DFT results

r²SCAN+U predicts that the magnesium zinc nickel oxide Mg24ZnNi7O32 (space group Pm-3m) has an incompressibility of 177 GPa.
HSE06 hybrid DFT predicts that TaON (space group C2/m) has a theoretical E_g^dir of 3.66 eV and a theoretical band-gap energy (incl. SOC) of 3.40 eV. When TaON (C2/m) is measured, the smallest direct gap is 2.59 eV (powder, optical) and the optical gap is 2.15 eV (roughly, at an unstated temperature).